Calculated properties

## copper lead phosphide Cu4PbP10 (#160)
MACE-MPA-0 (machine-learned potential) results
C44: 27.07 GPa
Poisson's ratio (Hill): 0.354
polycrystalline longitudinal sound velocity: 5.047 km/s
transverse elastic wave velocity in the polycrystal: 2.402 km/s
ΘD (elastic): 303.1 K

## ordered Sc0.5Ga0.5N (#166), -1.5% uniaxial strain along [0001]
PBE results
avg. transverse strain εT: 0.273 %

## calcite-type AlBO3 (#167)
PBE results
C33: 315.6 GPa
C44: 103.8 GPa
Poisson's ratio (Hill): 0.228
polycrystalline longitudinal sound velocity: 10.46 km/s
transverse elastic wave velocity in the polycrystal: 6.205 km/s
ΘD (elastic): 1016 K

## KLiTe2 (P63/mmc), at 1 GPa
PBE results
lattice parameter along the a axis: 4.851 Å
length of lattice vector c: 13.28 Å
density: 3.697 g/cm3
⟨dNN⟩: 3.014 Å
shortest center-to-vertex distance in the Li coordination polyhedron: 3.123 Å
longest Li–neighbour distance in the first coordination sphere: 3.123 Å

## AlH3 (R-3c), -2.4% biaxial strain in the (0001) plane, other dimensions held
PW91 results
calculated band gap Eg: 2.43 eV
measured: unstrained AlH3 (R-3c): optical gap 3.72 eV (powder, UV-vis diffuse reflectance absorption edge)

## LiInO2 (I41/amd), -2% uniaxial strain along [001]
PBE results
atomic volume: 11.4 A^3/atom

## Hf-Co-Ga compound HfCoGa5 (#123), -0.5% biaxial strain in the (001) plane
PW91 results
calculated band gap Eg: 0.00 eV

## Nb-Fe-Pb compound NbFe6Pb6 (#191)
PBE results
density of states within about 0.4 eV of the Fermi energy: 0.773 states/eV per atom
spin polarization near EF: -38.39 %
highest spin magnetic moment among all atomic sites: 2.524 Bohr magnetons

## A15 HgTi3 (#223)
CHGNet 0.3.0 (machine-learned potential) results
atomic volume: 17.8 A^3/atom
measured: volume 17.44 Å³/atom (diffraction)

## Co-Ag-Pd compound Co2AgPd (#187), -0.8% uniaxial strain along [1-100]
PBE results
atomic volume: 13.9 A^3/atom

## Mo2SSeTe2 (#156), -1% biaxial strain in the (0001) plane
rev-vdW-DF2 results
atomic volume: 21.9 A^3/atom

## scandium lead carbide Sc3PbC (#221)
r2SCAN results
calculated band gap Eg: 0.00 eV

## CaPbZr2O6 (P4mm)
SevenNet-0 (machine-learned potential) results
lowest optical-branch frequency at the BZ center (negative for an imaginary mode): -46.09 cm^-1

## TaSiGe (#22)
PBE results
density of states within about 0.2 eV of the Fermi energy: 0.337 states/eV per atom

## Co-Ni-Al compound Co4NiAl5 (#83), -2.4% biaxial strain in the (001) plane
SevenNet-0 (machine-learned potential) results
strain energy Es: 7.380 meV per atom
average of the two in-plane principal stresses (tension taken as positive): -4.114 GPa

## AlTaO4 (C2/m), -0.5% uniaxial strain along [010]
PBE results
calculated band gap Eg: 4.10 eV

## tetragonal MoGe2, +1% biaxial strain in the (001) plane
PBE results
perpendicular strain ε⊥ along the (001) normal: -0.461 %

## Au-Cu-Sn compound AuCuSn8 (#21)
PET-OMat-S (machine-learned potential) results
atomic volume: 25.6 A^3/atom

## cobalt platinum nickel silicide CoPt2Ni3Si6 (#99), +1% biaxial strain in the (001) plane
r2SCAN results
density of states within about 0.4 eV of the Fermi energy: 0.252 states/eV per atom

## Sc-Hf-Cu compound ScHfCu2 (#123), -0.5% uniaxial strain along [100]
PBEsol results
lowest optical-branch frequency at the BZ center (negative for an imaginary mode): 108.3 cm^-1

## lead ruthenium tantalum oxide Pb2RuTaO6 (#25)
AM05 results
formation enthalpy: -1.68 eV/atom

## NbSrO2Se (#123)
revTPSS results
density of states within about 0.2 eV of the Fermi energy: 0.297 states/eV per atom

## rubidium tin bromide RbSnBr3 (#221)
LDA results
bulk modulus B: 24 GPa

## Ag3BO3 (#155)
SevenNet-0 (machine-learned potential) results
atomic volume: 14.0 A^3/atom
measured: volume 13.59 Å³/atom (diffraction)